Within PET-OMat-S (machine-learned potential), MnFe2Co4Ni5 in #47 is found to have an average volume per atom of 11 Å3/atom.
Within DFT (LDA), InBN2 in #31 is found to have an average volume per atom of 10 Å3/atom.
Na4RuIrO6 in #5 was studied in DFT-PBEsol, where its average volume per atom equals 11 Å3/atom.
Within DFT-PBE, YSc2AlN4 in #160 is found to have an average volume per atom of 12 Å3/atom.
Within DFT (LDA), Sn2SSe3 in P3m1 is found to have an average volume per atom of 24 Å3/atom.
Within DFT-PBE, MoSi2-type TaNi2 is found to have an average volume per atom of 13 Å3/atom. As measured, it has a volume of 13.11 Å³/atom (diffraction).
Within DFT-PBE, FeSi-type RuSi in P213 is found to have an average volume per atom of 13 Å3/atom.
Within DFT-PBE, Y5Fe4Rh11B4 in #123 is found to have an average volume per atom of 15 Å3/atom.
h-BN was studied in rev-vdW-DF2, where its average volume per atom equals 9 Å3/atom. When BN (P63/mmc) is measured, the volume is 9.04 Å³/atom (diffraction).
Tl4Ga4S3Se5 in P3m1 was studied in PBE+D3(BJ), where its average volume per atom equals 26 Å3/atom.
Within PET-OMAD-S (machine-learned potential), Zn5SeTe4 in #12 is found to have an average volume per atom of 22 Å3/atom.
Ga2Al3 in C2/m (-3.6% biaxial strain in the (001) plane) was studied in DFT-PBE, where its average volume per atom equals 17 Å3/atom.
Within DFT (LDA), wurtzite CdTe in #186 is found to have an average volume per atom of 34 Å3/atom. Experiment gives CdTe (F-43m) a volume of 34.01 Å³/atom (diffraction).
HgZnSTe in R3m (at 4 GPa) was studied in revPBE+D3(BJ), where its average volume per atom equals 25 Å3/atom.
Within PET-OMat-S (machine-learned potential), In2AsSb in #21 (-1% uniaxial deformation along [100]) is found to have an average volume per atom of 26 Å3/atom.
Within PET-OMat-S (machine-learned potential), Y3Sc3FeSb2 in #38 (+2% uniaxial deformation along [010]) is found to have an average volume per atom of 25 Å3/atom.
MoVSe4 in P-6m2 was studied in rev-vdW-DF2, where its average volume per atom equals 20 Å3/atom.
Within MACE-MPA-0 (machine-learned potential), TiWO5 in Amm2 (+1.6% uniaxial strain along [010]) is found to have an average volume per atom of 14 Å3/atom.
Within PET-OMAD-S (machine-learned potential), ZrO2 in P42/nmc (-1.6% uniaxial strain along [100]) is found to have an average volume per atom of 11 Å3/atom. Measurements on unstrained ZrO2 (P42/nmc) find a volume of 11.13 Å³/atom (diffraction).
W2Co2CuAl3 in #47 (at a pressure of 12 GPa) was studied in DFT-PBEsol, where its average volume per atom equals 12 Å3/atom.
LiCuIn2S4 in #82 was studied in DFT-r2SCAN, where its average volume per atom equals 22 Å3/atom.
Within DFT-PBE, Pt5TlPb in #123 is found to have an average volume per atom of 19 Å3/atom.
10H-ZnS ((10-10)-plane biaxial strain: -3%) was studied in DFT-PBE, where its average volume per atom equals 19 Å3/atom. In experiments on unstrained ZnS (10-layer polytype, P63mc), the volume is 19.76 Å³/atom (diffraction).
ZrSn3O8 in P3m1 was studied in MACE-MPA-0 (machine-learned potential), where its average volume per atom equals 31 Å3/atom.